Computed values

HSE06 gives Zr$_{3}$AsN$_{3}$ [#12] a calculated bandgap energy of 0.61 eV.

r²SCAN predicts that Ta$_{2}$O$_{5}$ (tantalum(V) oxide) [#141] has a volume per atom of 13.8 Å^3/atom. Experiment gives Ta2O5 (Pmmm) a volume of 12.73 Å³/atom (diffraction).

r²SCAN predicts that the (111) surface plane of PtCu$_{6}$Ga [#225] (remark: on the PtCu3 side of (111), next to Cu and Pt) has a r2SCAN dissociative adsorption energy of H$_{2}$ (adjacent fragments) of -0.45 eV.

r²SCAN predicts that Bi$_{3}$PdGe$_{2}$O$_{11}$ [#48] has a ρ of 8.94 g cm⁻³, a decomposition energy (negative if stable) of 38 meV atom⁻¹, a cohesive energy E$_{c}$ of 4.22 eV per atom and an electronic density of states at the Fermi level N(E$_{F}$) of 0.18 per eV per atom.

r²SCAN gives the (201) surface of Sc2Zr3CoNi4Sn5 [C2] a surface energy per unit area of 1.63 J/m2.

r²SCAN gives Cu$_{2}$ZnSnS$_{4}$ (copper zinc tin sulphide) [#82] a ρ of 4.60 g cm⁻³, a decomposition energy (negative if stable) of 2 meV atom⁻¹ and a cohesive energy E$_{c}$ of 3.62 eV per atom. In experiments on it, the density is 4.404 g/cm³ (single crystal).

DD-r²SCANH with spin-orbit coupling gives Li$_{4}$Cu$_{2}$SbAsS$_{8}$ [#1] a calculated bandgap energy of 2.55 eV.

r²SCAN predicts that the (210) surface of Mo2AlB2 [P4/mbm] has a surface energy per unit area of 2.65 J/m2.

r²SCAN predicts that Pt$_{3}$In$_{5}$ [#12] has an incompressibility of 117 GPa.

RPBE predicts that the (011) surface plane of VNi$_{14}$Si [#47] has a N adsorption energy (RPBE) of -0.57 eV.

r²SCAN+rVV10 predicts that SrMg$_{3}$ZnTe$_{5}$ [#198] has a ρ of 4.41 g cm⁻³ and a cohesive energy E$_{c}$ of 3.22 eV per atom.

r²SCANh predicts that BaPbS$_{4}$ [#79] has a total magnetic moment per atom of 0.00 μ_B/atom.

r²SCAN gives MoCoIr2 [Cmcm] a ρ of 16.43 g cm⁻³, a decomposition energy (negative if stable) of 33 meV atom⁻¹, a cohesive energy E$_{c}$ of 6.39 eV per atom and an electronic density of states at the Fermi level N(E$_{F}$) of 0.52 per eV per atom.

r²SCAN predicts that the (041) surface plane of LiThCu$_{4}$ [#65] has a surface energy per unit area of 1.30 J/m2.

r²SCAN+U gives La$_{16}$CuNi$_{7}$O$_{32}$ [#2] (element: O) a surface oxygen vacancy formation energy of 3.38 eV.

GW (G0W0@r²SCAN) predicts that Cs$_{4}$SrHgF$_{8}$ [#127] (start: r²SCAN) has a calculated bandgap energy of 5.40 eV.